formula  space group  system  theory  remark  result  expt.
K2TiWN4  I-4  -  GGA-PBEsol  -  compression modulus 59 GPa  -
MoVS2Se2  P-6m2  -  HSE06+D3(BJ)  -  E_f -0.94 eV/atom  -
KBaP  F-43m  -  SOGGA  without LO-TO splitting  ω_max(Γ) 179 cm⁻¹  -
La2Ni2SnSiAs2  P4mm  +1% biaxial strain in the (001) plane, other dimensions held  HISS+SOC  -  calculated band gap 0.00 eV  -
MoPt3Co2  P-6m2  -  LAK  doubtful: it includes the strain energy of another functional's geometry  E_f -0.07 eV/atom  -
NaCuHgSiS4  I-4  on the lattice of CuAgHgSiS4  HSE12s  -  calculated minimum direct energy gap 2.199 eV  -
Mn2AlIn  P4/mmm  -  WC  -  net magnetic moment μ 1.37 μ_B/atom  -
RbCl2  I4/mmm  +1.5% biaxial strain parallel to (110)  HISS  -  calculated band gap 5.23 eV  -
Zr2Co3Ni  R-3m  -  r2SCAN+rVV10  -  E_f -0.21 eV/atom  -
Pd4Ag2ZnCd  P4/mmm  -  PET-MAD-S 1.6 (machine-learned potential)  -  elastic modulus C44 70.60 GPa; Poisson's ratio ν_H in the Hill approximation 0.379; isotropic aggregate V_P 3.959 km/s; polycrystalline transverse sound velocity 1.747 km/s; Debye temperature from elastic wave velocities 233.8 K  -
C5H8Te3  C2/c  under 2 GPa  HISS+SOC  -  calculated minimum direct energy gap 1.347 eV  -
KBaHgBi  F-43m  -  HSE  -  calculated band gap 1.09 eV  -
CBr4N2S3  Pna2_1  -  DFT-LDA  -  calculated band gap 1.25 eV  -
MgCd2Y3Au2Ag  Ama2  -  PET-MAD-S 1.6 (machine-learned potential)  -  compression modulus 70 GPa  -
ordered Ge0.125Si0.875  R-3m  -  r²SCAN  -  volume per atom 20.4 A^3/atom  -
InGaMgO4  R3m  +1.6% biaxial strain parallel to (0001)  r²SCAN  -  calculated band gap 2.60 eV  -
RaMnSeO6  P312  at 6 GPa  HSE06+BSE  -  binding energy of the first direct exciton 1.593 eV  -
SnSi2O6  C222  +2.4% equibiaxial strain in (001), other strain components zero  GGA-PBEsol  doubtful  directionally averaged hole effective mass (harmonic mean) 3.548 mₑ  -
TbOF  Cmme  -  PBEsol+U  -  net magnetic moment μ 0.00 μ_B/atom  -
C8H8ClNO6  P-1  under 6 GPa  PET-MAD-S 1.6+D3(BJ) (machine-learned potential)  -  volume per atom 8.0 A^3/atom  C8H8ClNO6 (P-1) at ambient pressure: volume = 10.37 Å³/atom (223 K, diffraction)
Ta2W3Mo2  R-3m  -2% biaxial strain in the (0001) plane  EAM (force field)  -  volume per atom 16.0 A^3/atom  -
Cd3HgSe4  Pm  -2.4% biaxial strain in the (100) plane  r²SCAN  -  volume per atom 28.3 A^3/atom  -
Ba2Au4Zn3Ga  P-4m2  -  GGA-PBEsol  -  electronic density of states near the Fermi level (within about 0.2 eV) 0.453 states/eV per atom  -
InGa3AsP3  Amm2  -  AM05  -  volume per atom 22.4 A^3/atom  -
Ir2Ni4Sn2C  P4/mmm  -  r²SCAN  -  ρ 12.29 g/cm³; mean distance to the closest neighbouring atom 2.268 Å; cell parameter a 3.927 Å; unit cell dimension c 7.609 Å; mean distance d_avg of the 12 nearest atoms from the Sn site 2.749 Å  -
HfZrRuCo  F-43m  -  r²SCAN  -  elastic modulus C12 113.8 GPa; elastic modulus C44 73.51 GPa; largest local magnetic moment (spin contribution) 1.452 μ_B; Poisson's ratio ν_H in the Hill approximation 0.302; isotropic aggregate V_P 5.041 km/s; polycrystalline transverse sound velocity 2.684 km/s  -
ErAlH6  R-3m  -  SevenNet-l3i5 (machine-learned potential)  -  elastic modulus C44 29.36 GPa; Poisson's ratio ν_H in the Hill approximation 0.272; isotropic aggregate V_P 4.902 km/s; polycrystalline transverse sound velocity 2.744 km/s; Debye temperature from elastic wave velocities 447.9 K  -
Cd3Be5S4Se4  P3m1  under 4 GPa  TASK  -  calculated minimum direct energy gap 1.861 eV  -
ditungsten nitride  P4_2/mnm  -  SevenNet-l3i5 (machine-learned potential)  -  E_f 0.04 eV/atom  W2N (Fm-3m): formation enthalpy = -17 kcal/mol (298 K)
Ni2Pd4Cu3In3  P3m1  under 9 GPa  AM05  doubtful: the average over energy may be far from the value at the Fermi level itself, and can even change the other way  electronic density of states near the Fermi level (within about 0.4 eV) 0.535 states/eV per atom  -
AgCrTeF2  P4/mmm  120° spiral spin structure  HSE  -  net magnetic moment μ 0.00 μ_B/atom  -
SbGaO3  Pnma  on the lattice of SbInO3  r²SCAN  -  strong-absorption onset (α = 10 μm⁻¹) 3.092 eV; reflectivity at 589 nm 18.86 %; optical constant n at 589 nm 2.535; Im(ñ) at 589 nm 0.000; optical constant n at 193 nm 2.296; Im(ñ) at 193 nm 1.374  -